Q: What does PBEsol give for C14 Laves phase TiFe2 (+2% (11-20) biaxial strain)?
A: The density of states within about 0.4 eV of the Fermi level is 1.309 states/eV per atom, the spin polarisation near the Fermi level is -7.73 %, the largest spin moment on one atom is 1.021 μB and the mean in-plane stress, positive in tension is 6.559 GPa.
Measurements on TiFe2 (P63/mmc) find an ordered moment of 1.4 μB (for Fe, the largest, on the 6h site, at 4 K).

Q: What does r2SCAN give for NbW2Mo (P2/m) (+1% (001) biaxial strain)?
A: The lattice constant a is 2.791 Å, the lattice constant b is 4.581 Å, the lattice constant c is 5.245 Å, the density is 14.02 g/cm³, the mean distance to the nearest neighbour is 2.734 Å and the shortest distance from Mo to its first shell of neighbours is 2.735 Å.

Q: What does GFN1-xTB (tight binding) give for InAlP2 (R3m) (-1.2% uniaxial strain along [11-20])?
A: The volume is 23.8 Å³/atom.

Task: estimate the r2SCAN result for α-PbO2-type tin(IV) oxide (Pbcn).
Answer: static dielectric constant 11.7
In experiments on SnO2 (cassiterite, P42/mnm), the static permittivity is 14 (natural mineral, dielectric-liquid separation method).

Task: estimate the PBE result for MgCd2Zn3O6 (C222) (+1% biaxial strain in the (010) plane, other dimensions held).
Answer: hole mass (harmonic mean over directions) 0.361 m_e, energy relative to the unstrained cell 1.762 meV/atom and mean in-plane stress, positive in tension 2.264 GPa

Task: estimate the PBE0@PBE result for RbYCdN2 (P222) (-1.2% biaxial strain in the (100) plane).
Answer: calculated smallest direct gap 1.926 eV

Task: estimate the PBE+D3(BJ) result for NaBiO2 (P4mm).
Answer: formation energy -1.28 eV/atom

Q: What does PET-MAD-S 1.6 (machine-learned potential) give for CoNiGeSi (P21) (+1% uniaxial deformation along [010])?
A: The energy relative to the unstrained cell is 0.505 meV/atom and the uniaxial stress, positive in tension is 1.438 GPa.

Q: What does PBEsol give for AgNiAsCl (R3m) ((0001) biaxial strain, ε∥ = +1.6%, ε⊥ = 0)?
A: The calculated band gap is 0.00 eV.

Task: estimate the mBJ result for Cu2InGaS4 (I-4).
Answer: calculated band gap 1.09 eV

Q: What does bond-order (force field) give for CdZnTe2 (P-4m2) (-1.5% uniaxial strain along [100], other dimensions held)?
A: The energy relative to the unstrained cell is 1.356 meV/atom and the uniaxial stress, positive in tension is -0.956 GPa.

Task: estimate the PBEsol result for In4Al2N3Sb3 (Cm) (remark: doubtful: it includes the strain energy of another functional's geometry).
Answer: formation energy -0.06 eV/atom

Task: estimate the LDA result for YbSnWO6 (P4mm) (under 3 GPa pressure).
Answer: volume 12.9 Å³/atom

Task: estimate the PET-OMat-S (machine-learned potential) result for LaSb2FeO6 (R3) (under 2.5 GPa pressure).
Answer: volume 14.9 Å³/atom

Q: What does PBE give for lead zirconate titanate 50/50 (R3m)?
A: The lowest optical phonon at the zone centre (negative if imaginary) is -45.70 cm⁻¹, the mean electronic relative permittivity is 6.683, the long-wavelength refractive index (mean over directions) is 2.585 and the birefringence (extraordinary less ordinary index) is -0.115.
Measurements on PbZr0.5Ti0.5O3 (alloy, P4mm) find a refractive index of 2.54 (film, ellipsometry at 633 nm). Measurements on PbZr0.5Ti0.5O3 (perovskite, P4mm) find an electronic permittivity of 5.64 (film, spectroscopic ellipsometry).

Task: estimate the PBE result for Fe2PtCo (Pmmm).
Answer: formation energy -0.09 eV/atom

Q: What does PBE give for zirconium disulphide (Pca21)?
A: The volume is 20.3 Å³/atom.

Q: What does PET-OMat-S (machine-learned potential) give for MoCrSb4 (P2/m)?
A: The shear modulus (Hill average) is 34.66 GPa, the Young's modulus (Hill average) is 85.46 GPa, the highest zone-centre vibration of the computed cell is 256.9 cm⁻¹, the Poisson's ratio (Hill average) is 0.233, the longitudinal speed of sound in a polycrystal is 3.639 km/s and the transverse speed of sound in a polycrystal is 2.147 km/s.

Q: What does PBEsol give for yttrium orthoniobate (P2/c)?
A: The lattice constant a is 5.091 Å, the lattice constant b is 5.396 Å, the lattice constant c is 5.284 Å, the density is 5.657 g/cm³, the mean distance to the nearest neighbour is 1.967 Å and the β of the conventional cell is 96.12 °.
Experimentally, YNbO4 (β-fergusonite, C2/c) has a density of 5.57 g/cm³ (calculated from cell).

Q: What does PBE+D3(BJ) give for SnPtS4 (C2/m) (-2% biaxial strain in the (100) plane)?
A: The longest distance from S to its first shell of neighbours is 2.544 Å and the strain normal to the (100) plane is 2.678 %.

Task: estimate the rigid-ion Morse (force field) result for SnGeSi2O8 (Immm) (-1% uniaxial deformation along [100]).
Answer: energy relative to the unstrained cell 1.088 meV/atom and uniaxial stress, positive in tension -3.719 GPa

Task: estimate the MACE-MPA-0 (machine-learned potential) result for Hg2SSe (P3m1) (-1.2% biaxial strain in the (0001) plane).
Answer: energy relative to the unstrained cell 1.899 meV/atom and mean in-plane stress, positive in tension -0.880 GPa

Q: What does PBE give for thortveitite-type Cd2As2O7 (C2/m) (-0.75% biaxial strain in the (001) plane) (remark: doubtful: the differences between the cells may be largely numerical noise or rounding)?
A: The hole mass (harmonic mean over directions) is 1.711 m_e.

Q: What does EAM (force field) give for metallic silver (R-3m) (+3% uniaxial deformation along [1-100])?
A: The volume is 17.3 Å³/atom.
Measurements on unstrained Ag (Fm-3m) find a volume of 17.05 Å³/atom (293 K, diffraction).

Task: estimate the RPBE result for MoCrSi2 (P21).
Answer: volume 13.5 Å³/atom

Q: What does PBE+D3(BJ) give for CuSe (P4/nmm)?
A: The lattice constant a is 3.709 Å, the lattice constant c is 5.237 Å, the density is 6.570 g/cm³, the mean distance to the nearest neighbour is 2.425 Å, the shortest distance from Cu to its first shell of neighbours is 2.425 Å and the longest distance from Cu to its first shell of neighbours is 2.623 Å.
In experiments on CuSe (klockmannite (α), P63/mmc), the density is 5.99 g/cm³.

Q: What does PBE give for AuCuSn8 (C222) (-0.5% biaxial strain in the (001) plane) (remark: doubtful)?
A: The strain normal to the (001) plane is 0.416 %.

Task: estimate the CHGNet 0.3.0+D3(BJ) (machine-learned potential) result for CuWO4 (P-1) (+1.5% biaxial strain in the (010) plane).
Answer: energy relative to the unstrained cell 2.001 meV/atom and mean in-plane stress, positive in tension 1.819 GPa

Q: What does MACE-MPA-0 (machine-learned potential) give for AgCu2In (P3m1)?
A: The bulk modulus is 76 GPa.

Q: What does MACE-MPA-0 (machine-learned potential) give for Ti7Cu3Al4 (P4mm)?
A: The volume is 15.4 Å³/atom.

Q: What does PBEsol give for SnGe2O6 (C2)?
A: The mean electron effective mass is 0.38 m_e.

Q: What does PET-OMat-S (machine-learned potential) give for ordered Zn3P1.5As0.5 (R-3m)?
A: The lowest optical phonon at the zone centre (negative if imaginary) is -67.58 cm⁻¹.